Q: What does PET-OMAD-S (machine-learned potential) give for hexagonal ZnSe (remark: without LO-TO splitting)?
A: The top optical phonon is 213 cm⁻¹.
Experimentally, ZnSe (zincblende, F-43m) has a highest zone-centre phonon of 207 cm⁻¹ (Raman scattering).

Task: estimate the DFT-PBEsol result for tetragonal CaNi2P2 [I4/mmm] (remark: without LO-TO splitting).
Answer: top optical phonon 380 cm⁻¹

Task: estimate the PET-MAD-S 1.6 (machine-learned potential) result for L12 ScPt3 [Pm-3m] (+1.5% uniaxial strain along [001]) (remark: without LO-TO splitting).
Answer: top optical phonon 210 cm⁻¹

Q: What does DFT-PBEsol give for rhombohedral Sr2AsBr [R-3m] (remark: without LO-TO splitting)?
A: The top optical phonon is 158 cm⁻¹.

Q: What does DFT-PBEsol give for alpha-quartz SiO2 [P3_121] (+3% (0001) biaxial strain) (remark: without LO-TO splitting)?
A: The top optical phonon is 1151 cm⁻¹.
Experiment gives unstrained SiO2 (P3221) a highest zone-centre phonon of 1157 cm⁻¹ (1.5 K, infrared reflectivity fit).

Task: estimate the DFT-PBEsol result for cubic BaB6 [Pm-3m] (remark: without LO-TO splitting).
Answer: top optical phonon 1151 cm⁻¹

Task: estimate the DFT-PBEsol result for rock-salt CdSe (remark: without LO-TO splitting).
Answer: top optical phonon 99 cm⁻¹
In the lab, CdSe (wurtzite, P63mc) shows a zone-centre TO phonon of 166 cm⁻¹ (A1 (E parallel to c)).

Task: estimate the RPBE result for cubic diamond (C) (remark: without LO-TO splitting).
Answer: top optical phonon 1279 cm⁻¹
Experimentally, it has a highest zone-centre phonon of 1332 cm⁻¹ (diamond, single crystal, T2g, Raman).

Task: estimate the MACE-MPA-0 (machine-learned potential) result for rock-salt ScSb [Fm-3m] (remark: without LO-TO splitting).
Answer: top optical phonon 196 cm⁻¹

Q: What does DFT-PBEsol give for trigonal YAlN2 [P3m1] (P = 3 GPa) (remark: without LO-TO splitting)?
A: The top optical phonon is 722 cm⁻¹.

Task: estimate the DFT-PBEsol result for zinc-blende GaAs (P = 4 GPa) (remark: without LO-TO splitting).
Answer: top optical phonon 279 cm⁻¹
In experiments on GaAs (F-43m) at ambient pressure, the highest zone-centre phonon is 269 cm⁻¹ (far-infrared ellipsometry).

Q: What does DFT-PBEsol give for rutile GeO2 [P4_2/mnm] (remark: without LO-TO splitting)?
A: The top optical phonon is 817 cm⁻¹.
As measured, it has a highest zone-centre phonon of 870 cm⁻¹ (rutile, single crystal, nonpolarized backscattering Raman).

Task: estimate the DFT-r2SCAN result for CsCl-type YZn (remark: without LO-TO splitting).
Answer: top optical phonon 148 cm⁻¹

Q: What does DFT-PBE give for hcp Mg [P63/mmc] (remark: without LO-TO splitting)?
A: The top optical phonon is 248 cm⁻¹.
Measurements on Mg (P63/mmc) find a highest zone-centre phonon of 7.23 THz (hcp, 290 K, Γ3+ mode, from force-constant fit to measured phonon data).

Q: What does DFT-PBEsol give for chalcopyrite CuGaTe2 (remark: without LO-TO splitting)?
A: The top optical phonon is 205 cm⁻¹.

Task: estimate the DFT-r2SCAN result for hexagonal ZrN [P6_3/mmc] (remark: without LO-TO splitting).
Answer: top optical phonon 624 cm⁻¹

Q: What does DFT-PBEsol give for gamma-TiAl (P = 4 GPa) (remark: without LO-TO splitting)?
A: The top optical phonon is 329 cm⁻¹.

Task: estimate the DFT-PBEsol result for cubic Li2AuGa [F-43m] (remark: without LO-TO splitting).
Answer: top optical phonon 401 cm⁻¹

Q: What does DFT-r2SCAN give for NaCl-type HfC (shear strain of +4.5% between the [001] and [110] directions) (remark: without LO-TO splitting)?
A: The top optical phonon is 434 cm⁻¹.

Q: What does PET-OMAD-S (machine-learned potential) give for tetragonal CaRu2As2 [I4/mmm] (remark: without LO-TO splitting)?
A: The top optical phonon is 282 cm⁻¹.

Q: What does DFT-PBEsol give for cubic AlP (P = 0.5 GPa) (remark: without LO-TO splitting)?
A: The top optical phonon is 438 cm⁻¹.
Measurements on AlP (zincblende, F-43m) at ambient pressure find a zone-centre TO phonon of 54.5 meV.

Task: estimate the MACE-MPA-0 (machine-learned potential) result for cubic TaMo3 [Pm-3m] (remark: without LO-TO splitting).
Answer: top optical phonon 191 cm⁻¹

Task: estimate the PET-OMAD-S (machine-learned potential) result for B2 RhAl [Pm-3m] (P = 3 GPa) (remark: without LO-TO splitting).
Answer: top optical phonon 291 cm⁻¹

Q: What does DFT-PBEsol give for delta-TiH2 (remark: without LO-TO splitting)?
A: The top optical phonon is 1312 cm⁻¹.

Task: estimate the DFT-PBEsol result for PbF2 [Fm-3m] (remark: without LO-TO splitting).
Answer: top optical phonon 249 cm⁻¹
As measured, it has a highest zone-centre phonon of 257 cm⁻¹ (300 K, Raman scattering).

Task: estimate the DFT-PBEsol result for hexagonal CuAl [P-6m2] (remark: without LO-TO splitting).
Answer: top optical phonon 317 cm⁻¹

Q: What does DFT-PBEsol give for BeZn2S2Se [P3m1] (remark: without LO-TO splitting)?
A: The top optical phonon is 579 cm⁻¹.

Q: What does DFT-PBEsol give for tetragonal LiBeSb [P4/nmm] (remark: without LO-TO splitting)?
A: The top optical phonon is 490 cm⁻¹.

Q: What does DFT-PBEsol give for delafossite CuScO2 [R-3m] (remark: without LO-TO splitting)?
A: The top optical phonon is 696 cm⁻¹.

Q: What does DFT (LDA) give for CsCl-type MgAg (P = 5 GPa) (remark: without LO-TO splitting)?
A: The top optical phonon is 239 cm⁻¹.

Q: What does DFT-r2SCAN give for tetragonal NaZnGe [P4/nmm] (remark: without LO-TO splitting)?
A: The top optical phonon is 195 cm⁻¹.

Q: What does DFT-PBEsol give for trigonal Hf2ZrC2N [P-3m1] (remark: without LO-TO splitting)?
A: The top optical phonon is 643 cm⁻¹.